Benchmark for NpN2 (Fm-3m)

Volume: calculated: r²SCAN 11.9 Å³/atom; rMS-RPBEl 11.68 Å³/atom; PBEsol 11.48 Å³/atom; LDA 11.29 Å³/atom; PET-OMat-S (machine-learned potential) 11.9 Å³/atom; HSE06 11.79 Å³/atom | measured: 12.57 Å³/atom (298 K, diffraction)
Lattice constant a: calculated: PBEsol 5.165 Å | measured: 5.324 Å (298 K, diffraction)